Computed values

Within r2SCAN+SOC, HfPd in P4/nmm is found to have an energy of formation of -0.64 eV/atom. Experimentally, HfPd (Cmcm) has a formation enthalpy of -134.8 kJ/mol (high-temperature mixing calorimetry at 1400 K).
Within DFT (PBEsol), KNa2P in #225 is found to have a hole mass (harmonic mean over directions) of 0.309 m_e, a shear modulus (Hill average) of 15.18 GPa, a Young's modulus (Hill average) of 37.96 GPa, an elastic constant C11 of 42.01 GPa and an elastic constant C12 of 17.04 GPa.
Within rVV10, NiSiS3 in #12 is found to have an energy of formation of -0.62 eV/atom.
ZnCd3Te4 in I-42m was studied in PET-OMAD-S (machine-learned potential), where its energy of formation equals -0.38 eV/atom.